Simulation summary

1. HfN (P6<sub>3</sub>/mmc): PBEsol compression modulus 286 GPa [observed: HfN (rock salt, Fm-3m): bulk modulus = 306 GPa]
2. TaWSe2Te2 (P-6m2), at 4 GPa: LDA calculated band gap 0.00 eV
3. PbMn<sub>3</sub>SnO<sub>9</sub> (Cc): PBE+U volume per atom 13.7 Å³ per atom
4. Co<sub>3</sub>In<sub>2</sub> (P-3m1): SevenNet-0 (machine-learned potential) (remark: not the ground state) elastic stiffness constant C<sub>44</sub> 31.37 GPa, ν<sub>VRH</sub> 0.405, v<sub>L</sub> (polycrystal) 4.132 km/s, transverse sound velocity v<sub>t</sub> of the polycrystalline aggregate 1.649 km/s, Debye temperature from elastic constants 220.8 K
5. RuNiSi<sub>4</sub> (R-3m), pressure: 8 GPa: PBEsol volume per atom 13.4 Å³ per atom
6. NiAg (P-6m2): PET-OMat-S (machine-learned potential) G<sub>VRH</sub> 50.72 GPa, VRH-averaged elastic modulus E 134.6 GPa, elastic stiffness constant C<sub>11</sub> 212.6 GPa, elastic stiffness constant C<sub>12</sub> 105.3 GPa, elastic stiffness constant C<sub>13</sub> 76.05 GPa, elastic stiffness constant C<sub>33</sub> 225.9 GPa
7. ordered Mg<sub>2</sub>Ge<sub>0.5</sub>Si<sub>0.5</sub>O<sub>4</sub> (P3m1), -1.6% strain applied along the [0001] axis: WC calculated band gap 4.09 eV
8. NbWS<sub>3</sub>Se (P3m1), -2% strain applied along the [11-20] axis: PBE+D3(BJ) ⟨ε<sub>⊥</sub>⟩ 0.333 %
9. TaFePt (P-62m): PBE net spin moment 0.69 μB/atom
10. CdSb<sub>2</sub>TiS<sub>6</sub> (R3): HSE06 calculated band gap 1.37 eV
11. SiCN2H5BrCl2 (Pmm2), at 1.5 GPa: HSE06@PBE calculated direct gap E<sub>g</sub>,dir 1.561 eV
12. rhombohedral KNbO<sub>3</sub>: r2SCAN (remark: doubtful) hole effective mass (harmonic mean over directions) 1.691 m₀
13. BiNb<sub>2</sub>SbS<sub>4</sub> (P-3m1): revPBE DOS within ~0.2 eV of E<sub>F</sub> 0.242 states/eV per atom
14. Al2AsSb (Cm), Cm order with 44% unlike pairs: PBE calculated band gap 0.52 eV
15. AgCuAl<sub>6</sub> (P4/mmm), biaxially strained by +0.8% in the (001) plane: PET-OMAD-S (machine-learned potential) volume per atom 15.5 Å³ per atom
16. R8 Si (R-3), biaxially strained by +1% in the (0001) plane: RPBE volume per atom 19.0 Å³ per atom [observed: unstrained Si (Fd-3m): volume = 20.02 Å³/atom (298 K, diffraction)]
17. Sn (Cmmm): LDA volume per atom 27.0 Å³ per atom [observed: Sn (I41/amd): volume = 27.06 Å³/atom (298 K, diffraction)]
18. Sn2S3Se, sheet: PBEsol (remark: doubtful) ionisation energy 6.23 eV
19. SiO2 (C2/c), -0.8% biaxial strain in the (010) plane: Tersoff (force field) volume per atom 15.8 Å³ per atom [observed: unstrained SiO2 (C2/c): volume = 17.22 Å³/atom (diffraction)]
20. Hf<sub>2</sub>Zr<sub>3</sub>TiN<sub>6</sub> (Cm): PBEsol DOS within ~0.4 eV of E<sub>F</sub> 0.349 states/eV per atom
21. MoS<sub>2</sub>, 2D form: PBE0@PBE electron affinity (EA) 3.45 eV
22. PbGeO3 (Cm), +2% uniaxial strain along [100], other dimensions held: LDA strain-induced change in total energy 0.431 meV atom⁻¹, uniaxial stress (+ tensile, − compressive) 0.874 GPa
23. ordered Hf<sub>0.5</sub>Zr<sub>0.25</sub>Ti<sub>0.25</sub>N (Pmm2), +2% (001) biaxial strain, out-of-plane dimension fixed: PBE average nearest-neighbour interatomic distance 2.250 Å, distance from nitrogen to the closest atom in its first coordination shell 2.209 Å, longest center-to-vertex distance in the N coordination polyhedron 2.335 Å
24. CuGaAsBr (I2<sub>1</sub>2<sub>1</sub>2<sub>1</sub>): GLLB-SC calculated band gap 0.74 eV
25. Ge2GaSbTe5 (R3m): PET-OMAD-S (machine-learned potential) (remark: doubtful: it includes the strain energy of another functional's geometry) heat of formation -0.12 eV/atom
26. ordered ZnSe<sub>0.75</sub>Te<sub>0.25</sub> (Cm): PBE (remark: doubtful: it includes the strain energy of another functional's geometry) heat of formation -0.60 eV/atom
27. Y2ScInN4 (I4/mmm): PBE volume per atom 13.6 Å³ per atom
28. LiLaRu<sub>2</sub>O<sub>6</sub> (P4/mmm): PBE calculated band gap 0.00 eV
29. HfTiVN<sub>3</sub> (I4mm), biaxially strained by +1.2% in the (001) plane: PBEsol volume per atom 10.1 Å³ per atom
30. TiAl (P-6m2), -1% biaxial strain in the (0001) plane: EAM (force field) lowest optical phonon frequency at Γ (imaginary shown as negative) 93.51 cm^-1
31. LiBi (P4/mmm), +2.4% uniaxial strain along [100]: MACE-MPA-0 (machine-learned potential) volume per atom 24.3 Å³ per atom
32. CePd2Si2 (I4/mmm, No. 139): PW91 net spin moment 0.07 μB/atom